- MoNi8 (space group I4/mmm): r2SCAN V/N 10.9 Å^3/atom
- RbZn2F6 (space group P-31m): r2SCAN V/N 16.3 Å^3/atom
- LaAuOTe (space group P4/nmm): r2SCAN V/N 22.1 Å^3/atom
- 6-MnP4: r2SCAN V/N 14.5 Å^3/atom; vs lab value: volume 14.60 Å³/atom (diffraction)
- Ra3Gd2MoO9 (space group P-3m1): r2SCAN V/N 16.4 Å^3/atom
- Li3SmDy2S6 (space group C2/m): r2SCAN V/N 20.7 Å^3/atom
- Ba4InBi8 (space group Pmm2): r²SCAN+rVV10 V/N 36.4 Å^3/atom
- Rb3Sm2HoTe6 (space group C2/m): r²SCAN+rVV10 V/N 37.4 Å^3/atom
- Cs2RbEuF6 (space group P2_1/c): r2SCAN V/N 22.9 Å^3/atom
- C14H10O2 (space group P-1): r²SCAN+rVV10 V/N 9.2 Å^3/atom
- Sc4NiGa (space group C2/c): r2SCAN V/N 20.6 Å^3/atom
- cubic perovskite BaGeO3: r2SCAN V/N 12.0 Å^3/atom